First-principles data

Compound, Space group, Case, Theory, Remark, Magnetization M [μB per atom], experiment
L10 FePt, P4/mmm, P = 1.5 GPa, DFT-PBEsol, -, 1.60, FePt (P4/mmm) at ambient pressure: net moment = 1.7 μB/atom
KCaCoF6, P1, -, PBE+U, -, 0.44, -
franklinite (ZnFe2O4), -, -, DFT-r2SCAN, -, 0.00, -
Fe1 Pt3, Pm-3m, with the lattice vectors of Pt3Sn, DFT-r2SCAN, -, 1.24, "unstrained Fe0.25Pt0.75 (alloy, Fm-3m): saturation moment per atom = 0.94 μB (4.2 K, magnetization)"
Co1 Cu1 Ge2 Mn2, P-6m2, uniaxial [1-100] strain of +1.6%, DFT-PBE, -, 1.01, -
Li2 Mn1 O8 V3, R3m, -, revTPSS, -, 0.57, -
Fe1 Si1, Fm-3m, -, revPBE, not the ground state, 0.68, "Fe1 Si1 (phase not stated): saturation moment per atom = 0.1 μB (5 K, disordered alloy, per Fe atom, magnetisation measurements)"
F2 Fe1 O2 Sb1, C2/c, +2% equibiaxial strain in (100), DFT (LDA), -, 0.00, -
Co6 Cu1, R-3m, -, DFT (LDA), -, 1.31, -
rhombohedral BiFeO3, R3c, -1.5% biaxial strain in the (0001) plane, SCAN, not the ground state, 0.37, "BiFeO3 (perovskite): saturation moment per atom = 0.01 μB (in a saturating field, 5 K, weak ferromagnetism of canted antiferromagnet, epitaxial film, SQUID magnetometry)"
Mn1 Te2, Pa-3, -, DFT-HSE06, -, 1.18, -
Nb1 O4 Ti1, I-4m2, shear strain of +3.38% between the [100] and [001] directions, DFT-PBE, -, 0.10, -